Simulation summary

trigonal In₂AuCl₃ (P3̄m1), under 3 GPa
functional: GW (G0W0@PBE)
computed electronic band gap: 1.49 eV

hexagonal cadmium sulfide (CdS) (P6₃mc), fixed CdSe cell
functional: HSE06 hybrid DFT
computed electronic band gap: 1.93 eV
lab value: unstrained CdS (P63mc): band gap 2.5 eV

rhombohedral CoNiSi₄ (R3̄m), ε_biax = +1% in the (0001) plane
functional: vdW-DF-cx
computed electronic band gap: 0.00 eV

hexagonal ThIrCd (P6̄2m)
functional: DFT-LDA
computed electronic band gap: 0.00 eV